Calculated properties

A sheet of Pb3SnO4 (Pmm2) (2 layers) was studied in HSE06@PBE, where its computed direct gap E_g,dir equals 2.558 eV. Within DFT-PBEsol, the (0001) surface of ilmenite-type zinc tin trioxide (18.7 Å thick film) is found to have an IP of 6.93 eV. Within DFT-PBE, a neutral O vacancy in rutile MoO2 (P42/mnm) (24-atom cell) (remark: doubtful) is found to have an average nearest-neighbor outward relaxation at the defect site of -0.486 Å and a largest displacement magnitude among host-lattice atoms of 0.628 Å. Within vdW-DF-C09, the (010) surface of brannerite-type CdV2O6 (C2/m) (3.5 Å film) is found to have an IP of 7.64 eV. Within rev-vdW-DF2, Ge2As2Te5 (P-3m1) is found to have a computed widest gap in the density of states around E_F of 0.307 eV and a computed energy separation between the highest filled and lowest empty states of 0.307 eV. The (100) surface of RuNiGe2 (P21) (4.8 Å film) was studied in DFT-PBE, where its N(E) within ~0.2 eV of E_F equals 0.456 states/eV per atom. Within PBE+D3, a two-dimensional structure of 1T-stannic selenide (P-3m1) (3 monolayers) is found to have an energy of cleavage of 0.33 J m-2. titanium disilicide (TiSi2) (Immm) was studied in DFT-r2SCAN, where its computed band-gap energy equals 0.00 eV. Measurements on TiSi2 (Fddd) find a band gap of 0 eV (a metal, no gap).